Calculated properties

Calculations on ScInAlGaO6 [R3, No. 146] (under biaxial strain of -1.5% in the (0001) plane) with DFT-PBEsol yield a computed minimum direct band gap of 3.219 eV.

Calculations on InGa2P2As [Cm, No. 8] with r²SCAN+D3(BJ) yield a computed minimum direct band gap of 1.300 eV.

Calculations on Sr2ZrHfO6 [I4/m] with rSCAN yield a computed minimum direct band gap of 4.300 eV.

With HSE06@PBE, we obtain for Ga2AlAs3 [P3m1, No. 156] (under biaxial strain of +1.2% in the (0001) plane) a computed minimum direct band gap of 1.247 eV.

Calculations on WMoO6 [Cmcm, No. 63] with HSE06@PBE yield a computed minimum direct band gap of 1.521 eV.

Calculations on wurtzite AlSb [P6_3mc, No. 186] (under biaxial strain of -2.25% in the (10-10) plane) with GW (G0W0 from PBE) yield a computed minimum direct band gap of 1.414 eV. When unstrained AlSb (phase not stated) is measured, the smallest direct gap is 2.38 eV (25 K).

Calculations on GeS [Fm-3m, No. 225] (using the GeSe cell parameters) with DFT-r2SCAN yield a computed minimum direct band gap of 0.360 eV. As measured, unstrained GeS (Pnma) has a smallest direct gap of 1.59 eV (single crystal, 295 K, photoreflectance).

Calculations on beta-NaGaO2 with mBJ yield a computed minimum direct band gap of 5.473 eV.

Calculations on RuP2 [Pnnm, No. 58] (using the FeP2 cell parameters) with DFT-PBEsol (remark: doubtful: the gap is so narrow that the bands may be crossed or inverted) yield a computed minimum direct band gap of 1.083 eV.

With DFT-r2SCAN, we obtain for Sc2GaN3 [P3m1, No. 156] (P3m1-ordered, unlike-pair fraction 17%) a computed minimum direct band gap of 2.750 eV.

Calculations on GaAlN2 [P3m1, No. 156] (under biaxial strain of -3% in the (0001) plane) with DFT-PBE yield a computed minimum direct band gap of 2.473 eV.

With DFT-PBEsol, we obtain for zinc-blende SiGe a computed minimum direct band gap of 1.577 eV.

With DFT-HSE06, we obtain for Ge2BiSbTe5 [Cm, No. 8] (biaxially strained by -2.25% in the (001) plane, cell otherwise fixed) a computed minimum direct band gap of 0.391 eV.

Calculations on rhombohedral GeSe with AM05 yield a computed minimum direct band gap of 0.336 eV. Experiment gives GeSe (orthorhombic layered, Pnma) a smallest direct gap of 1.21 eV (300 K, photoreflectance).

Calculations on InAl3As4 [P-43m, No. 215] (+2.25% axial strain along [001] at fixed cross-section) with GLLB-SC yield a computed minimum direct band gap of 1.921 eV.

With DFT-PBEsol, we obtain for tetragonal SrTiO3 [I4/mcm] a computed minimum direct band gap of 1.872 eV. In experiments on it, the band gap is 3.2 eV (single crystal, 4.2 K, spectroscopic ellipsometry).